DFT results

- tetragonal RbK2CuSe2 [I4/mmm, No. 139]: PBEsol formation energy -0.79 eV per atom
- tetragonal LiGaS2 [I-42d, No. 122]: r²SCAN+rVV10 hole mass (harmonic mean over directions) 0.611 m_e
- Hf2Zr2SeS4Te3 [Pm]: rVV10 calculated band gap 0.00 eV
- Mg2Cd2ZnTe5 [R3m]: LDA calculated smallest direct gap 0.999 eV
- HfRuRhGa [F-43m]: r2SCAN formation energy -0.88 eV per atom
- rhombohedral ScNaSe2 [R3m, No. 160]: optB88-vdW formation energy -1.58 eV per atom
- trigonal HfZrPtSe6 [P3m1, No. 156]: r²SCAN+rVV10 calculated smallest direct gap 1.060 eV
- beta-CuAlO2: PBEsol (remark: doubtful) hole mass (harmonic mean over directions) 6.136 m_e; vs expt.: CuAlO2 (delafossite 3R, R-3m): hole mass = 0.6 m_e (single crystal, in the basal plane, 300 K, ARPES)
- Ba2AuAs [R3m]: PBEsol bulk modulus 28 GPa
- tetragonal Y2Pd2O5 [P4_2/m, No. 84]: SevenNet-0 (machine-learned potential) shear modulus (Hill average) 38.66 GPa, Young's modulus (Hill average) 105.3 GPa, elastic constant C11 176.8 GPa, elastic constant C12 93.65 GPa, elastic constant C13 92.31 GPa, elastic constant C33 251.4 GPa
- tetragonal VRhZn [P4/nmm, No. 129], -3% biaxial strain in the (001) plane: PBEsol (remark: without LO-TO splitting) highest zone-center phonon 350 cm⁻¹
- YScZr [I4mm]: MS-PBEl formation energy 0.09 eV per atom
- rhombohedral SrZnC2O6 [R-3, No. 148], +1.5% biaxial strain in the (10-10) plane, other dimensions held: BEEF-vdW energy relative to the unstrained cell 2.277 meV/atom, mean in-plane stress, positive in tension 2.348 GPa
- monoclinic Sr2As2O2Te2Se [C2/m, No. 12]: PBEsol formation energy -1.38 eV per atom
- rhombohedral Na3TeO3F3 [R3, No. 146], at 12 GPa: r2SCAN lowest optical phonon at the zone centre (negative if imaginary) 152.9 cm⁻¹
- chalcopyrite MgSiP2 [I-42d]: WC volume 20.7 Å³ per atom; vs expt.: volume = 20.65 Å³/atom (diffraction)
- HfPb2 [Cmcm]: HSE06 bulk modulus 80 GPa
- rhombohedral BiCuSeTe [R-3m, No. 166]: GW (G0W0@r²SCAN) calculated smallest direct gap 0.711 eV
- Ca2LaY [P4mm]: HSE06 density of states within about 0.2 eV of the Fermi level 1.211 states/eV per atom, mean Fermi velocity 1.581 10⁵ m/s, shear modulus (Hill average) 11.88 GPa, Young's modulus (Hill average) 30.25 GPa, elastic constant C11 44.06 GPa, elastic constant C12 4.77 GPa
- orthorhombic TaVAl [Imma, No. 74]: PBEsol (remark: without LO-TO splitting) highest zone-center phonon 530 cm⁻¹
- HfZr2O6 [Cm]: PBEsol calculated smallest direct gap 4.057 eV
- tetragonal BeCd4Se5 [I-4, No. 82], at 2 GPa: r2SCAN calculated band gap 1.58 eV
- tetragonal LaNi2As2 [I4/mmm, No. 139], +0.75% biaxial strain in the (001) plane: HSE06 volume 17.1 Å³ per atom
- orthorhombic ZrSbSe [Immm, No. 71]: MS-PBEl density of states within about 0.2 eV of the Fermi level 0.188 states/eV per atom